Within PBE0@PBE, a neutral vacant O site (next to 1 Hf and 1 Zr) in ZrHf3O8 [I-42m] (24-atom cell) is found to have a calculated widest DOS gap near the Fermi level EF of 3.463 eV and a calculated gap between the highest occupied and lowest unoccupied levels of 2.837 eV.
A neutral N-on-Si antisite (site 4 of 4) in SnGeSi4N8 [Pm] (28-atom cell) was studied in r²SCAN, where its calculated widest DOS gap near the Fermi level EF equals 0.932 eV and its calculated gap between the highest occupied and lowest unoccupied levels equals 0.932 eV.
Within HSE06@PBE, zinc-blende aluminum antimonide is found to have a calculated widest DOS gap near the Fermi level EF of 1.808 eV and a calculated gap between the highest occupied and lowest unoccupied levels of 1.808 eV. When it is measured, the band gap is 1.68 eV (27 K).
Within PBE, Se at the P position (next to 2 Al and 2 Ga) in Al3GaN2P2 [Pm] (1 in 8) is found to have a calculated widest DOS gap near the Fermi level EF of 0.588 eV and a calculated gap between the highest occupied and lowest unoccupied levels of 0.000 eV.
A neutral vacant N site (site 3 of 4) in Sc5YN6 [P2/m] (24-atom cell) was studied in rSCAN, where its calculated widest DOS gap near the Fermi level EF equals 0.639 eV and its calculated gap between the highest occupied and lowest unoccupied levels equals 0.000 eV.
Ta at the Nb position in rhombohedral potassium niobium oxide (1 in 7) was studied in PBE0@PBE, where its calculated widest DOS gap near the Fermi level EF equals 4.912 eV and its calculated gap between the highest occupied and lowest unoccupied levels equals 4.912 eV.
Within PBEsol, a neutral interstitial H atom in magnesium orthotellurate [R-3] (40-atom cell) is found to have a calculated widest DOS gap near the Fermi level EF of 2.475 eV and a calculated gap between the highest occupied and lowest unoccupied levels of 0.000 eV.
Within LDA, GeSi15 [Amm2] is found to have a calculated widest DOS gap near the Fermi level EF of 0.524 eV and a calculated gap between the highest occupied and lowest unoccupied levels of 0.524 eV.
Within GLLB-SC, P at the N position (site 3 of 6) in AlGa5N6 [Cm] (1 in 18) is found to have a calculated widest DOS gap near the Fermi level EF of 2.912 eV and a calculated gap between the highest occupied and lowest unoccupied levels of 2.912 eV.
AlInCu2O4 [P-6m2] was studied in PBEsol, where its calculated widest DOS gap near the Fermi level EF equals 0.503 eV and its calculated gap between the highest occupied and lowest unoccupied levels equals 0.503 eV.
SnZnPAs [Pmm2] was studied in rSCAN, where its calculated widest DOS gap near the Fermi level EF equals 0.389 eV and its calculated gap between the highest occupied and lowest unoccupied levels equals 0.389 eV.
Within HSE06, C at the N position (site 2 of 2) in β-silicon nitride (12.5% C) is found to have a calculated widest DOS gap near the Fermi level EF of 2.122 eV and a calculated gap between the highest occupied and lowest unoccupied levels of 0.000 eV. Measurements on undoped Si3N4 (amorphous) find a band gap of 5.0 eV (stoichiometric).
Within HSE06, Se at the Br position in Sn2RbAsBr2 [P-6m2] (1 in 8) (remark: doubtful) is found to have a calculated widest DOS gap near the Fermi level EF of 0.299 eV, a net magnetic moment of the simulation cell (spin only) of 0.500 μ_B and a maximum spin magnetic moment on a single atom of 0.049 μ_B.
Within HSE06@PBE, MgPbI4 [P-3m1] is found to have a calculated widest DOS gap near the Fermi level EF of 2.985 eV and a calculated gap between the highest occupied and lowest unoccupied levels of 2.985 eV.
zircon-type hafnium orthosilicate was studied in PW91, where its calculated widest DOS gap near the Fermi level EF equals 5.244 eV and its calculated gap between the highest occupied and lowest unoccupied levels equals 5.244 eV. Experimentally, HfSiO4 (amorphous) has a band gap of 6.0 eV.
Within HSE06@PBE, a neutral vacant S site (site 3 of 3) in Zn5S3Se2 [Cm] (30-atom cell) is found to have a calculated widest DOS gap near the Fermi level EF of 2.271 eV and a calculated gap between the highest occupied and lowest unoccupied levels of 2.271 eV.
Within HSE06, NiAs2O4 [P42/mbc] is found to have a calculated widest DOS gap near the Fermi level EF of 3.706 eV, a calculated gap between the highest occupied and lowest unoccupied levels of 3.706 eV and a maximum spin magnetic moment on a single atom of 1.713 μ_B.
Within r²SCAN, alpha-cristobalite silicon dioxide [P41212] is found to have a calculated widest DOS gap near the Fermi level EF of 6.073 eV and a calculated gap between the highest occupied and lowest unoccupied levels of 6.073 eV. When SiO2 (quartz, P3121) is measured, the band gap is 9.0 eV (approximate).
Within PBE, a neutral vacant S site in silver bismuth disulfide [R-3m] (28-atom cell) is found to have a calculated widest DOS gap near the Fermi level EF of 0.577 eV and a calculated gap between the highest occupied and lowest unoccupied levels of 0.577 eV. As measured, undoped AgBiS2 (phase not stated) has an optical gap of 0.9 eV (reflectivity).
Within mBJ, double perovskite Ba2ScNbO6 [Fm-3m] is found to have a calculated widest DOS gap near the Fermi level EF of 3.644 eV and a calculated gap between the highest occupied and lowest unoccupied levels of 3.644 eV.
As at the S position (next to 3 Hf) in ZrHfS4 [P-3m1] (under +1.5% of biaxial strain in the (0001) plane, 1 in 16) was studied in r²SCAN, where its calculated widest DOS gap near the Fermi level EF equals 0.441 eV and its calculated gap between the highest occupied and lowest unoccupied levels equals 0.000 eV.
Within PBEsol+D3(BJ), Hg at the Ga position in a sheet of gallium(II) selenide (under -1% of biaxial strain in its plane, 5.56% Hg) (remark: doubtful: the moment doesn't fit the electron count, so bands are partly filled on this k-mesh) is found to have a calculated widest DOS gap near the Fermi level EF of 2.085 eV and a calculated gap between the highest occupied and lowest unoccupied levels of 0.000 eV.
Within HSE06, C at the N position (site 1 of 2) in boron nitride [P-6m2] (7.14% C) is found to have a calculated widest DOS gap near the Fermi level EF of 3.064 eV, a calculated gap between the highest occupied and lowest unoccupied levels of 1.243 eV, a net magnetic moment of the simulation cell (spin only) of 0.999 μ_B and a maximum spin magnetic moment on a single atom of 0.318 μ_B. As measured, undoped BN (P-6m2) has an optical gap of 6.04 eV (deep-UV cryogenic micro-photoluminescence of the exciton).
elpasolite GaKRb2F6 was studied in PBE, where its calculated widest DOS gap near the Fermi level EF equals 5.853 eV and its calculated gap between the highest occupied and lowest unoccupied levels equals 5.853 eV.
Within PBEsol, ZnCdTe2 [P3m1] is found to have a calculated widest DOS gap near the Fermi level EF of 0.528 eV and a calculated gap between the highest occupied and lowest unoccupied levels of 0.528 eV.
A neutral Ta-on-Nb antisite (site 2 of 2) in BiNb2TaO10 [Amm2] (28-atom cell) was studied in PBE0@PBE, where its calculated widest DOS gap near the Fermi level EF equals 3.491 eV and its calculated gap between the highest occupied and lowest unoccupied levels equals 3.491 eV.
N substituting for O in scheelite SrWO4 [I41/a] (6.25% N) was studied in PBEsol, where its calculated widest DOS gap near the Fermi level EF equals 3.102 eV and its calculated gap between the highest occupied and lowest unoccupied levels equals 0.419 eV.
Within r2SCAN+D3(BJ), Mo2SSe3 [Imm2] is found to have a calculated widest DOS gap near the Fermi level EF of 0.844 eV and a calculated gap between the highest occupied and lowest unoccupied levels of 0.844 eV.
Within HSE06@PBE, a neutral vacant Se site in a sheet of Al2TeSe (36-atom cell) is found to have a calculated widest DOS gap near the Fermi level EF of 1.551 eV and a calculated gap between the highest occupied and lowest unoccupied levels of 1.551 eV.
rhombohedral ZnIn2S4 [R3m] was studied in RPBE+D3, where its calculated widest DOS gap near the Fermi level EF equals 0.339 eV and its calculated gap between the highest occupied and lowest unoccupied levels equals 0.339 eV. When ZnIn2S4 (R3m) is measured, the band gap is 2.86 eV (single crystal, optical absorption at room temperature).
Zn3MgO4 [I222] (under -1.5% of biaxial strain in the (100) plane) was studied in PBE, where its calculated widest DOS gap near the Fermi level EF equals 1.284 eV and its calculated gap between the highest occupied and lowest unoccupied levels equals 1.284 eV. In experiments on Mg0.25Zn0.75O (alloy, wurtzite, P63mc), the band gap is 3.8 eV (film, 300 K, optical absorption).
Ag4Ga4S6TeSe [P1] was studied in SCAN, where its calculated widest DOS gap near the Fermi level EF equals 1.007 eV and its calculated gap between the highest occupied and lowest unoccupied levels equals 1.007 eV.